Task: estimate the HSE12 result for Ca substituting for K in K2RuF2Cl4 (C2/m) (1 in 8).
Answer: computed gap between filled and empty levels 0.912 eV, net spin moment of the cell 7 μB and largest spin moment on one atom 1.394 μB

Task: estimate the r2SCAN result for Sr2MnPt7P3 (F222).
Answer: density of states within about 0.4 eV of the Fermi level 0.366 states/eV per atom, spin polarisation near the Fermi level 8.25 % and largest spin moment on one atom 4.363 μB

Task: estimate the PBEsol result for a neutral Cu vacancy in Mg3Y3AuCu2 (P31m) (27-atom cell, from the pure elements).
Answer: defect formation energy 1.04 eV

Task: estimate the HSE06 result for La2Y2AlGa3 (No. 115).
Answer: density of states within about 0.4 eV of the Fermi level 0.331 states/eV per atom

Q: What does HSE06 give for Ge5Si (No. 11)?
A: The volume is 22.4 Å³/atom.

Task: estimate the PBEsol result for Pd_{Pt} in Ir2Pt (No. 139) (1 in 9).
Answer: substitution energy 0.08 eV

Q: What does PBEsol+D3 give for an atomically thin sheet of CdAt2 (No. 166) (4 layers)?
A: The hole mass (harmonic mean over directions) is 0.544 m_e.

Q: What does r2SCAN give for CsPbBr3 (No. 63)?
A: The lattice constant a is 4.511 Å, the lattice constant b is 14.88 Å and the lattice constant c is 11.59 Å.

Q: What does rev-vdW-DF2 give for BaPb3 (0001) (No. 166) (22.9 Å film)?
A: The computed band gap is 0.00 eV.
Measurements on bulk BaPb3 (R-3m) find a band gap of 0 eV (a metal, no gap).

Q: What does PET-OMAD-S (machine-learned potential) give for Ir4CuAuZn6 (C2/m)?
A: The energy of formation is -0.19 eV/atom.

Task: estimate the vdW-DF3-opt2 result for Ca_{Pd} in PdSe2 (No. 205) (1 in 16).
Answer: density of states within about 0.4 eV of the Fermi level 0.555 states/eV per atom

Q: What does r2SCAN give for La4PS3 (No. 139)?
A: The bulk modulus is 82 GPa.